In the lab, MoS1.5Se0.5 (alloy, P63/mmc) shows an optical gap of 1.79 eV (1 layer, photoluminescence). HSE06@PBE predicts that ordered MoS1.5Se0.5 (P-3m1, #164) has a calculated bandgap of 1.00 eV.
SevenNet-0 (machine-learned potential) predicts that ordered Hf0.25Zr0.75S2 (P-42m, #111) has a formation energy of -1.39 eV atom⁻¹.
PBEsol predicts that MnFeNi6 (P4/mmm, #123) (at 5 gigapascals) has an a of 3.470 angstrom, a lattice parameter c of 13.92 angstrom, a mass density of 9.171 g/cm3, an avg. NN distance rNN of 2.444 angstrom, a shortest Fe nearest-neighbour distance of 2.433 angstrom and a maximum first-shell Fe–neighbour separation r_max of 2.455 angstrom.
PBEsol gives ilmenite MgSnO3 a cell volume per atom of 11.3 A^3/atom.
In experiments on unstrained La2Sb (I4/mmm), a = 4.626, c = 18.06 Å (powder, 298 K, X-ray diffraction) and the density is 6.87 g/cm³ (298 K, X-ray density). PBE gives La2Sb (I4/mmm, #139) ((001)-plane biaxial strain: +1%) an a of 4.700 angstrom, a lattice parameter c of 18.12 angstrom, a mass density of 6.632 g/cm3, an avg. NN distance rNN of 3.328 angstrom, a shortest Sb nearest-neighbour distance of 3.330 angstrom and a maximum first-shell Sb–neighbour separation r_max of 3.428 angstrom.
GFN1-xTB (tight binding) gives Si3Ge5 (Pmm2) a lowest zone-center optical phonon frequency (negative if imaginary) of 67.31 cm-1.
As measured, TiC (Fm-3m) has a bulk modulus of 241 GPa (single crystal, 298 K). GFN1-xTB (tight binding) gives cubic TiC a B0 of 273 GPa.
In experiments on unstrained Se (hexagonal selenium, P3121), the band gap is 1.8 eV (quoted experimental value). HSE06 predicts that Se (P3121) (+2% biaxial strain in the (0001) plane) has a calculated bandgap of 1.31 eV.
LDA predicts that FeCo2NiB4 (Pm, #6) ((010)-plane biaxial strain: -1%) has an a of 3.831 angstrom, a lattice parameter b of 3.059 angstrom, a lattice parameter c of 5.006 angstrom, a mass density of 7.804 g/cm3, an avg. NN distance rNN of 1.929 angstrom and a shortest Co nearest-neighbour distance of 2.002 angstrom.
PBEsol predicts that Sr2SnS4 (Ama2) (+1.2% biaxial strain in the (010) plane) has a hole eff. mass (directional harmonic avg.) of 0.842 m_e, a strain energy Es of 1.815 meV per atom and a mean biaxial stress (tension positive) of 0.964 GPa.
CHGNet 0.3.0+D3(BJ) (machine-learned potential) predicts that HfO2 (P42/nmc, #137) ((110)-plane biaxial strain: -1%) has a strain energy Es of 1.778 meV per atom and a mean biaxial stress (tension positive) of -2.878 GPa.
r2SCAN gives Hf2N2O (C2/c, #15) (ε_biax = -3% in the (001) plane, all other strains zero) an avg. NN distance rNN of 2.034 angstrom, a shortest O nearest-neighbour distance of 2.072 angstrom and a maximum first-shell O–neighbour separation r_max of 2.261 angstrom.